Calculated properties

When LiAlSe2 (R3m) is calculated with DFT-PBEsol (remark: without LO-TO splitting), the top optical phonon is 463 cm⁻¹.
Experiment gives CrSi2 (P6222) a highest zone-centre phonon of 456 cm⁻¹ (the highest Raman-active mode, at 295 K, by Raman spectroscopy, on a single crystal). We ran SevenNet-0 (machine-learned potential) on C40 CrSi2 (P6222) (remark: without LO-TO splitting) and found that its top optical phonon is 356 cm⁻¹.
When LiCdC12 (No. 191) is calculated with GFN1-xTB (tight binding) (remark: without LO-TO splitting), the top optical phonon is 1426 cm⁻¹.
We ran SevenNet-l3i5 (machine-learned potential) on ordered Hf0.5Zr0.5GeO4 (No. 82) (remark: without LO-TO splitting) and found that its top optical phonon is 747 cm⁻¹.
In the lab, CdS (F-43m) shows a highest zone-centre phonon of 246 cm⁻¹ (film, 4.1 nm, 100 K, in situ resonant Raman). We ran DFT-PBEsol on cadmium monosulfide (No. 186) (in the CdSe lattice) (remark: without LO-TO splitting) and found that its top optical phonon is 245 cm⁻¹.
When CuPt-ordered Ga2PAs (R3m) (+3% uniaxial strain along [0001]) is calculated with DFT-PBEsol (remark: without LO-TO splitting), the top optical phonon is 343 cm⁻¹.
When B1 magnesium selenide is calculated with DFT-PBEsol (remark: without LO-TO splitting), the top optical phonon is 190 cm⁻¹.
When ordered Sn0.5Si0.5O2 (No. 109) is calculated with MACE-MPA-0 (machine-learned potential) (remark: without LO-TO splitting), the top optical phonon is 841 cm⁻¹.